crystal; symmetry; system; method; remark; result; measured
Ge11Si; P1; -; LAK; -; "calculated largest gap near EF 0.592 eV; calculated E_gap (HOMO-LUMO) 0.592 eV"; -
GeSi5; Cmc21; V_Si^{×} (site 2 of 5), supercell of 36 atoms; DFT-r2SCAN; -; "average outward breathing displacement of the defect's nearest neighbours -0.094 Å; largest host-atom relaxation distance 0.345 Å"; -
(110)-oriented IrRu surface; P4/mmm; thickness t = 5.7 Å; DFT-PBE; doubtful: it includes the strain energy of another functional's geometry; surface formation energy 3.09 J/m²; -
SiGe; C2/c; neutral Ge vacancy, 32-atom cell; DFT (LDA); -; density of states N(E) averaged over approximately EF ± 0.4 eV 0.208 states/eV per atom; -
ZrHfSi2O8; I-4m2; -; MACE-MPA-0+D3(BJ) (machine-learned potential); -; formation energy from the elements -3.39 eV atom⁻¹; -
SbBr3; C2/m; free-standing 2D crystal, 2 layers thick; PBE+D3(BJ); -; valence band maximum below the vacuum level 6.59 eV; -
InAl3As3Sb; Cm; -; DFT (LDA); -; volume per atom 25.3 Å³/atom; -
Sc2Ge2Te5; P-3m1; O_i^{×}, supercell of 36 atoms; rev-vdW-DF2; -; largest host-atom relaxation distance 1.265 Å; -
TiRuSi; Pnma; (001) surface, 14.5 Å film; DFT-PBE; -; work function 3.61 eV; -
Nb2Ag2N3F3; C2; Co_Ag (next to 3 F and 2 N), doped with 12.5% cobalt; r2SCAN+rVV10; -; calculated E_gap (HOMO-LUMO) 0.455 eV; -
AlScSe3; P3m1; Sn_Al, site fraction 1/7; LAK; -; "total spin magnetic moment of the cell 1 μ_B; largest single-site spin moment (m_max) 0.180 μ_B"; -
(100)-oriented InSc5N6 surface; C2/m; thickness t = 20.5 Å; PET-OMAD-S+D3(BJ) (machine-learned potential); -; surface formation energy 1.99 J/m²; -
BaMn2Sb2; I4/mmm; neutral H interstitial, 25-atom cell; PBE0; -; "calculated largest gap near EF 1.044 eV; calculated E_gap (HOMO-LUMO) 1.044 eV; total spin magnetic moment of the cell 1 μ_B; largest single-site spin moment (m_max) 4.354 μ_B"; undoped BaMn2Sb2 (tetragonal ThCr2Si2-type, I4/mmm): band gap = 0.41 eV (four-probe electrical resistivity)
CaPd2Si2; I4/mmm; (100) surface, 8.3 Å film; DFT (LDA); doubtful: it includes the strain energy of another functional's geometry; surface formation energy 1.53 J/m²; -
VSe; P63/mmc; -; r2SCAN+rVV10; not the ground state; calculated band gap 0.00 eV; -
CrNi2S4; Fd-3m; -; AM05; doubtful: it includes the strain energy of another functional's geometry; formation energy from the elements -0.37 eV atom⁻¹; -
Zr2CS MAX phase; P63/mmc; (11-20) surface, 6.8 Å film; DFT (LDA); -; work function 3.71 eV; -
Zr4C3N; Pm-3m; V_C^{×}, 32-atom supercell, elemental reference states; DFT-PBEsol; -; defect formation energy 1.21 eV; -
Sr2OS; R-3m; (11-20) surface, 7.9 Å film; HSE06@PBE; -; calculated minimum direct band gap 3.186 eV; -
(111)-oriented fcc Ir surface; -; thickness t = 11.2 Å; DFT-r2SCAN; -; density of states N(E) averaged over approximately EF ± 0.2 eV 1.098 states/eV per atom; -
(001)-oriented rutile-type IrO2 surface; -; thickness t = 4.7 Å; DFT-PBEsol; -; "nearest-neighbor distance averaged over all atoms 1.895 Å; film thickness measured between the outermost atomic centers 3.084 Å; separation of the closest pair of atoms 1.868 Å"; -
SnGeS3Se; P3m1; -; PBE+D3(BJ); -; "a 3.581 Å; length of lattice vector c 11.70 Å"; -
PdPt3GeSi3; Pm; As_Si (next to 2 Pd, 4 Pt and 2 Si), (100) biaxial strain ε∥ = +1.5% (ordered-cell indexing), 16.7% As; DFT-PBEsol; -; "a 5.601 Å; b-axis length 3.643 Å; length of lattice vector c 6.086 Å; average bond length at the dopant site (8 nearest neighbors) 2.671 Å; volume change per atom 1.192 %"; -
PtIrGe2; Pmn21; -; DFT-PBEsol; -; density of states N(E) averaged over approximately EF ± 0.2 eV 0.154 states/eV per atom; -
(100)-oriented Bi2O2S surface; I4/mmm; thickness t = 3.8 Å; PBE+D3; -; E_vac − E_CBM 3.55 eV; -
AuPt; P-6m2; -; r2SCAN+rVV10; -; volume per atom 16.1 Å³/atom; -
L12 Pt3V; -; -; DFT (LDA); -; "density of states N(E) averaged over approximately EF ± 0.4 eV 1.068 states/eV per atom; spin polarization near the Fermi level 59.15 %; largest single-site spin moment (m_max) 1.268 μ_B"; Pt3V (phase not stated): ordered moment = 1 μB (for V, 1.7 K, atomically ordered)
TiHfCN; R3m; neutral N vacancy (next to 3 Hf and 3 Ti), 32-atom cell; DFT-PBE; -; density of states N(E) averaged over approximately EF ± 0.4 eV 0.274 states/eV per atom; -
stishovite (SiO2); P42/mnm; N_O, doped with 25% nitrogen; DFT-PBE; doubtful; largest single-site spin moment (m_max) 0.299 μ_B; -
ScInGe2O7; C2; -; DFT-PBEsol; -; conduction-band effective mass 0.37 mₑ; -
FeCrB8; P2/m; -; MACE-MPA-0 (machine-learned potential); -; lowest zone-center optical phonon frequency (negative if imaginary) 226.9 1/cm; -
In3P2Sb; I-4m2; neutral Sb-on-P antisite, 30-atom cell; DFT-HSE06; -; "calculated largest gap near EF 0.869 eV; calculated E_gap (HOMO-LUMO) 0.869 eV"; -